DFT (r2SCAN) run on NiAs-type IrSn finished: cell volume per atom = 19 Å³ per atom; vs measured: volume 19.05 Å³/atom (diffraction)
r2SCAN+U run on MnU2O6 (P42/mnm) finished: cell volume per atom = 14 Å³ per atom
DFT-PBE run on Cs2Mg3Se4 (Ibam, orthorhombic), spin polarization neglected finished: cell volume per atom = 33 Å³ per atom
hybrid DFT (HSE06) run on AgSO4 (C2/c, monoclinic) finished: cell volume per atom = 15 Å³ per atom
r2SCAN+U run on Mn9O8Br2 (P-4m2, tetragonal) finished: cell volume per atom = 16 Å³ per atom
r2SCAN+rVV10 run on Heusler Ni2TaGa finished: cell volume per atom = 13 Å³ per atom; vs measured: volume 13.05 Å³/atom (diffraction)
r2SCAN+rVV10 run on Ca3Lu2P4 (C2/m, monoclinic) finished: cell volume per atom = 26 Å³ per atom
DFT (r2SCAN) run on TiVNi2Ga2 (P6_3/mmc, hexagonal) finished: cell volume per atom = 13 Å³ per atom
DFT (r2SCAN) run on TiGe3 (Cmcm, orthorhombic) finished: cell volume per atom = 17 Å³ per atom
r2SCAN+rVV10 run on RbPdSb (Cmcm, orthorhombic) finished: cell volume per atom = 35 Å³ per atom
DFT (r2SCAN) run on Hf2Ge2TeSe (P4/nmm, tetragonal) finished: cell volume per atom = 21 Å³ per atom
r2SCAN+U run on CoPd3Cl8 (R-3m, rhombohedral) finished: cell volume per atom = 23 Å³ per atom
DFT (r2SCAN) run on CeMnAsO (P4/nmm) finished: cell volume per atom = 18 Å³ per atom
r2SCAN+rVV10 run on SrHgSiS4 (Ama2, orthorhombic) finished: cell volume per atom = 24 Å³ per atom
r2SCAN+rVV10 run on NaLiPb2F6 (R3, rhombohedral) finished: cell volume per atom = 14 Å³ per atom
DFT (r2SCAN) run on LiVO2 (Cm), no spin finished: cell volume per atom = 8 Å³ per atom
DFT (r2SCAN) run on NaTaCl6 (P312, trigonal) finished: cell volume per atom = 27 Å³ per atom; vs measured: NaTaCl6 (P21/c): volume 26.33 Å³/atom (diffraction)
r2SCAN+rVV10 run on RbBiZrS4 (Pnma, orthorhombic) finished: cell volume per atom = 26 Å³ per atom
DFT (r2SCAN) run on CaPbTi2O6 (I4mm, tetragonal) finished: cell volume per atom = 12 Å³ per atom
r2SCAN+rVV10 run on Bi2CoIrSe2 (P2_1, monoclinic) finished: cell volume per atom = 20 Å³ per atom
r2SCAN+U run on FeSb2O6 (P1) finished: cell volume per atom = 12 Å³ per atom
PBE+D3 run on AgSe2O5 (C2/c, monoclinic) finished: cell volume per atom = 17 Å³ per atom
DFT-PBE run on BiOF (P4mm) finished: cell volume per atom = 16 Å³ per atom; vs measured: BiOF (P4/nmm): volume 14.57 Å³/atom (diffraction)
DFT (r2SCAN) run on Pb2ZnF6 (Cmce) finished: cell volume per atom = 14 Å³ per atom
DFT (r2SCAN) run on BaBiO2Cl (Cmcm) finished: cell volume per atom = 22 Å³ per atom
r2SCAN+U run on Na3MnI2Cl3 (P2/m, monoclinic) finished: cell volume per atom = 28 Å³ per atom
r2SCAN+U run on K3Fe5O10 (Cm, monoclinic) finished: cell volume per atom = 13 Å³ per atom
DFT (r2SCAN) run on Na2PbCdS4 (I-4, tetragonal) finished: cell volume per atom = 28 Å³ per atom
DFT (r2SCAN) run on K2BaS2 (P-3m1, trigonal) finished: cell volume per atom = 33 Å³ per atom
DFT-PBE run on Hf3Fe4Si4 (Immm, orthorhombic), spin polarization neglected finished: cell volume per atom = 14 Å³ per atom
DFT (r2SCAN) run on matlockite-type SmOCl finished: cell volume per atom = 18 Å³ per atom; vs measured: volume 17.76 Å³/atom (diffraction)
r2SCAN+U run on K2AgMoF6 (Fm-3m, cubic) finished: cell volume per atom = 17 Å³ per atom